Calculated properties

Within HSE06+D3(BJ)-ATM, La2ScTiO6 (I4/m) is found to have a computed band gap of 0.00 eV.
Ga₃AlN₂As₂ (Cmm2, #35) was studied in PBEsol, where its density of states within about 0.2 eV of the Fermi level equals 0.143 states/eV per atom.
beta-Ge3N4 (P63/m) (+2.4% uniaxial strain along [1-100]) was studied in MACE-MPA-0+D3(BJ) (machine-learned potential), where its volume equals 12.6 Å³ per atom.
Within PW91, TiMoIr3Co3 (P-4m2) is found to have a density of states within about 0.2 eV of the Fermi level of 0.656 states/eV per atom.
hexagonal close-packed Y was studied in PW91, where its volume equals 32.5 Å³ per atom. Experimentally, it has a volume of 33.79 Å³/atom (diffraction).
Within PBEsol, Co₄GeSi₃ (R3, #146) is found to have a density of 7.427 g/cm³, a mean distance to the nearest neighbour of 2.320 Å, a lattice constant a of 6.271 Å, a lattice constant c of 7.733 Å and a mean distance from the Co site to its 13 nearest neighbours of 2.543 Å.
Within PET-OMAD-S (machine-learned potential), rock-salt CaSe is found to have a volume of 25.3 Å³ per atom.
GeSSe (Pc) was studied in TPSS (remark: doubtful: it includes the strain energy of another functional's geometry), where its energy of formation equals -0.31 eV per atom.
Within r²SCAN, In6GaSb7 (R3m) (remark: doubtful: it includes the strain energy of another functional's geometry) is found to have an energy of formation of -0.23 eV per atom.
Within PBEsol, Mg₂Cd₃Zn₃O₈ (P3m1, #156) (remark: doubtful: the gap is so narrow that the bands may be inverted) is found to have a hole mass (harmonic mean over directions) of 0.561 m_e.
C15 ZrV₂ (Fd3̄m, #227) was studied in PBEsol, where its volume equals 15.9 Å³ per atom. In experiments on it, the volume is 17.09 Å³/atom (diffraction).
cubic SrVO₃ (Pm3̄m, #221) (+0.5% biaxial strain in the (111) plane) was studied in PBEsol, where its lattice constant a equals 3.820 Å, its density equals 5.559 g/cm³, its mean distance to the nearest neighbour equals 2.067 Å, its shortest distance from O to its first shell of neighbours equals 1.910 Å, its longest distance from O to its first shell of neighbours equals 1.910 Å and its strain normal to the (111) plane equals -0.328 %. Experimentally, unstrained SrVO3 (Pm-3m) has a = 3.841 Å (diffraction).
CrAl₂N₃ (Pmmn, #59) was studied in WC (remark: not the ground state), where its net moment equals 0.41 μB per atom.
SiGe (Imm2) (+2% biaxial strain in the (001) plane) was studied in SevenNet-0 (machine-learned potential) (remark: without LO-TO splitting), where its top optical phonon equals 380 cm⁻¹. Experimentally, Si0.5Ge0.5 (diamond-type random alloy, Fd-3m) has a highest zone-centre phonon of 490 cm⁻¹ (film, 300 K, Raman scattering).
Within MACE-MPA-0 (machine-learned potential), Zr2TiSe6 (P-3m1) is found to have an energy of formation of -1.00 eV per atom.
ScGaN2 (R-3m) (+1.5% uniaxial strain along [11-20]) was studied in PBEsol, where its computed band gap equals 1.35 eV.